RPBE predicts that alpha-cristobalite SiO2 in P41212 has a B<sub>0</sub> of 24 GPa. In experiments on SiO2 (P41212), the bulk modulus is 11.5 GPa (α-cristobalite (cristobalite I)). PET-MAD-S 1.6 (machine-learned potential) gives Mg<sub>3</sub>In<sub>3</sub>Si<sub>2</sub> in Pm a B<sub>0</sub> of 35 GPa. PET-OMat-S (machine-learned potential) predicts that TiNb<sub>2</sub>N<sub>3</sub> in P-3m1 has a B<sub>0</sub> of 274 GPa. GFN1-xTB (tight binding) predicts that LiCuZr<sub>4</sub>S<sub>8</sub> in F-43m has a B<sub>0</sub> of 71 GPa. DFT (LDA) predicts that fcc silver has a B<sub>0</sub> of 135 GPa. In the lab, it shows a bulk modulus of 100.7 GPa (298 K, isothermal). SevenNet-l3i5 (machine-learned potential) predicts that CdZnSnO4 in Pmma has a B<sub>0</sub> of 134 GPa. PET-OMat-S+D3(BJ) (machine-learned potential) gives Ge<sub>3</sub>N<sub>4</sub> (germanium nitride) in I-43d a B<sub>0</sub> of 187 GPa. In experiments on Ge3N4 (Fd-3m), the bulk modulus is 322 GPa (laser ultrasonics). SevenNet-0 (machine-learned potential) gives HfZrGe2O8 in I-4 a B<sub>0</sub> of 208 GPa. PET-OMat-S (machine-learned potential) gives LiPd2Sb in Fm-3m a B<sub>0</sub> of 100 GPa. DFT-PBE gives ZrWTe8 in P422 a B<sub>0</sub> of 32 GPa. DFT-PBE gives CaTiO<sub>3</sub> (calcium titanate) in Pm-3m (constrained to the SrTiO<sub>3</sub> lattice) a B<sub>0</sub> of 144 GPa. In experiments on CaTiO3 (Pnma), the bulk modulus is 171 GPa (high-pressure diffraction). SevenNet-l3i5 (machine-learned potential) gives Na<sub>4</sub>RuIrO<sub>6</sub> in C2 a B<sub>0</sub> of 93 GPa. SevenNet-0 (machine-learned potential) predicts that WCo in P-6m2 has a B<sub>0</sub> of 349 GPa. MACE-MPA-0 (machine-learned potential) predicts that Hf3MoN2 in Imm2 has a B<sub>0</sub> of 187 GPa. PET-OMat-S+D3(BJ) (machine-learned potential) gives ordered ZnTe<sub>0.75</sub>S<sub>0.25</sub> in Cm a B<sub>0</sub> of 53 GPa. MACE-MPA-0 (machine-learned potential) predicts that cubic zincblende aluminum nitride (constrained to the GaN lattice) has a B<sub>0</sub> of 156 GPa. When unstrained AlN (P63mc) is measured, the bulk modulus is 201 GPa (ceramic, hot pressed, 1% porosity).